DFT results

Compound  Space group  Case  Method  Remark  Result  measured
Li4SrP2  R-3m  -  PBEsol  -  lattice constant a 4.252 Å; lattice constant c 23.26 Å; density 2.425 g/cm³; mean distance to the nearest neighbour 2.585 Å  -
HfTa3P4  Pm-3m  -  r²SCAN+rVV10+SOC  -  theoretical band gap 0.00 eV  -
In3GaP3Sb  Pm  -  PET-MAD-S 1.6 (machine-learned potential)  -  energy of formation -0.29 eV per atom  -
NbMoSe3Te  P3m1  -1% biaxial strain in the (0001) plane  r²SCAN+D3(BJ)  -  volume 22.0 Å³ per atom  -
magnesium molybdate  Cmcm  -  HSE06+BSE  -  binding energy of the lowest direct exciton 2.213 eV; energy of the lowest bright exciton 3.761 eV; refractive index at 589 nm with excitons 1.927  MgMoO4 (C2/m): refractive index = 1.84 (powder, at 589 nm, greatest principal value, grain immersion in white light)
Cu2ZnSiS2Te2  C2  +1.5% biaxial strain in the (001) plane  r2SCAN  without LO-TO splitting  top optical phonon 446 cm⁻¹  -
Ni3C  R-3c  -  SevenNet-l3i5 (machine-learned potential)  -  energy of formation 0.00 eV per atom  Ni3C (hexagonal, R-3c): formation enthalpy = 36 kJ/mol, or 0.0933 eV/atom (298 K)
ordered Hg0.75Zn0.25Se  R3m  -  MACE-MPA-0 (machine-learned potential)  without LO-TO splitting  top optical phonon 196 cm⁻¹  -
HfTiO  P3m1  -  HSE06  -  energy of formation -1.77 eV per atom  -
RhCu4  I4/mmm  -  PBEsol  -  energy of formation 0.06 eV per atom  -
SnCd4Se5  I-4  +3% biaxial strain in the (001) plane, other dimensions held  PBEsol  -  energy relative to the unstrained cell 15.36 meV/atom; mean in-plane stress, positive in tension 2.591 GPa  -
Ti4SiC2Sb  P-6m2  -  rSCAN  -  density of states within about 0.2 eV of the Fermi level 0.495 states/eV per atom  -